OsAl31Sb8As24 in Cm by r2SCAN+rVV10 => average volume per atom 24.2 Å³/atom
LaIrSb in Pnma by r2SCAN => average volume per atom 23.4 Å³/atom
WMo8 in I4/mmm by r2SCAN => average volume per atom 15.7 Å³/atom
Ta2Nb3O12 in Pbcn by r2SCAN => average volume per atom 18.2 Å³/atom
Zr2Ru5Si3 in R-3m by PBEsol => average volume per atom 14.1 Å³/atom
Ti6O7 in R-3 by r2SCAN => average volume per atom 10.0 Å³/atom
CrSi2-type TaGe2 by LDA => average volume per atom 15.5 Å³/atom [expt.: volume = 15.79 Å³/atom (diffraction)]
Rb16Li7CuAl8H48 in C2/m by r2SCANh => average volume per atom 14.5 Å³/atom
ZrCo2 in Fd-3m by PBEsol => average volume per atom 13.1 Å³/atom [expt.: volume = 13.89 Å³/atom (diffraction)]
La16ZnNi7Ir8O48 in P-1 by r2SCAN+U => average volume per atom 12.5 Å³/atom
RhW7S16 in Amm2, no spin by HSE06+D3 => average volume per atom 16.9 Å³/atom
GdTiSbO6 in Pna2_1 by r2SCAN => average volume per atom 11.9 Å³/atom
Sc4SeS3 in Cmmm by LDA => average volume per atom 17.2 Å³/atom
Sc7Ga2Te2 in Imm2 by r2SCAN => average volume per atom 22.8 Å³/atom
CuTaO3 in C2/m by r2SCAN+rVV10 => average volume per atom 13.3 Å³/atom
BaIr2Si2 in P2_1/c by r2SCAN => average volume per atom 20.6 Å³/atom
Y4Te3S2 in C2/m by r2SCAN => average volume per atom 29.5 Å³/atom
LiZn3Ga in Cmcm by r2SCAN+rVV10 => average volume per atom 14.8 Å³/atom
ScTa3O9 in C2/c by r2SCAN => average volume per atom 17.9 Å³/atom
Ga8Ge3SbBr32 in C2/m by rev-vdW-DF2 => average volume per atom 33.0 Å³/atom
MgNiGeO4 in Pnma by r2SCAN+U => average volume per atom 10.8 Å³/atom
Fe4Pt5Zn in C2/m by r2SCAN => average volume per atom 14.0 Å³/atom
CuGe64 in R-3m by PBEsol => average volume per atom 22.7 Å³/atom
Mg3Fe4V6O24 in P-1 by r2SCAN => average volume per atom 12.4 Å³/atom
TaNbO5 in Pnma by HSE06 => average volume per atom 17.7 Å³/atom
Co6Ni5 in P-1 by r2SCAN => average volume per atom 10.6 Å³/atom
Mg4TeSe3 in Pmn2_1 by HSEsol => average volume per atom 27.5 Å³/atom
LaRuGa2 in Pnma by r2SCAN+rVV10 => average volume per atom 19.6 Å³/atom
Li2C2H2N10·3H2O in P-1 by r2SCAN+D4 => average volume per atom 9.1 Å³/atom [expt.: volume = 9.37 Å³/atom (100 K, diffraction)]
CrZr3Se8 in R-3m by r2SCAN+rVV10 => average volume per atom 24.9 Å³/atom
Mg3Hg12RuS16 in Fmm2 by r2SCAN+rVV10 => average volume per atom 24.4 Å³/atom
Mg5ZnN4 in Pmmn by r2SCANh => average volume per atom 12.1 Å³/atom